Simulation summary

At the DFT (r2SCAN) level, the (110) surface plane of LiZn₂AlS₄ [I4̄] shows a γ_surf of 0.7 J m-2.
At the hybrid DFT (HSE06) level, CsCdP [Cmce] shows a computed direct gap Eg^dir of 1.36 eV and a computed SOC-corrected band gap of 1.35 eV.
At the AMSET without the carriers' screening of phonons (r²SCAN's bands fitted to HSE06's, with spin-orbit coupling) level, TlW₃Re₃Se₈ [R3] (temperature: 900, bands: hse06, carriers: electrons, doping: 19) shows a thermoelectric power from AMSET for 10¹⁹ electrons/cm³ at 900 K of -471 μV/K, a maximum n-type power factor at 900 K (AMSET) of 6.1 μW/(cm K²), a (S²σ)_max along the best-performing axis (n-type, T = 900 K, AMSET) of 6.4 μW/(cm K²), an AMSET n-type PF_best/PF_worst at 900 K and the optimal doping for the best axis of 1.1 and a peak n-type ZT at 900 K with an assumed lattice thermal conductivity of 0.48.
At the DFT (r2SCAN) level, MgNb₂N₃ [P6₃/mcm] shows a V/N of 10 Å³ per atom.
According to r²SCAN+rVV10, CaAg2(O2)Br2 [C2/m] has a bulk modulus B of 60 GPa.
According to DFT (r2SCAN), Fe9AsTe7 [P4mm] has a rigidity modulus of 17 GPa and an elastic modulus of 41 GPa.
At the DFT (r2SCAN) level, the (112̄3) surface plane of ZnSnS₂ [P6₃mc] (remark: may be polar) shows a γ_surf of 0.4 J m-2.
According to ensemble Monte Carlo (on r²SCAN's valleys corrected by HSE06), 1T-HfS2 [P-3m1] (bands: hse06, direction: fastest, kelvin: 300, field: 100, length: 50) (remark: still rising where the simulation ends) has a peak electron drift velocity of 1.05 10⁷ cm/s.
According to DFT (r2SCAN), CaZn₃O₄ [Pmn2₁] has a density ρ of 4.80 g/cm³, an energy relative to competing phases of 43 meV per atom and a cohesive energy per atom of 4.22 eV per atom.
At the r²SCAN+U level, NaFePtO₄ [P2/m] shows a V/N of 13 Å³ per atom.
According to hybrid DFT (HSE06), rhombohedral Bi₂Te₃ [R3̄m] has an n-type Fermi surface complexity factor Nv*K* from HSE06 of 3.2, a HSE06 electron effective mass along the lightest direction of 0.11 m_0, a largest principal electron effective mass (HSE06) of 1.33 m_0, a minimum same-k energy spacing from the lowest conduction band to the next near the conduction band minimum in HSE06 of 0.72 eV, an assured Fermi surface complexity factor for electrons from HSE06 of 3.2 and an assured electron DOS mass mde calculated with the HSE06 hybrid functional of 0.35 m_0.
At the DFT (r2SCAN) level, Ca₂Ta₂O₇ [Fd3̄m] shows a V/N of 13 Å³ per atom. As measured, it has a volume of 12.67 Å³/atom (diffraction).
At the r²SCAN+U level, HfTiVO₆ [P4₂nm] shows a V/N of 11 Å³ per atom.
According to DFT (r2SCAN), YTa₂O₅N [P2₁] has a bulk modulus B of 192 GPa.
According to DFT (r2SCAN), LiBa₃Ta₂O₅(BO₃)₂F [Amm2] has a density ρ of 6.10 g/cm³, an energy relative to competing phases of 28 meV per atom and a cohesive energy per atom of 6.54 eV per atom.
According to r²SCAN+rVV10, ZnInNS [Pmn21] has a rigidity modulus of 43 GPa and an elastic modulus of 114 GPa.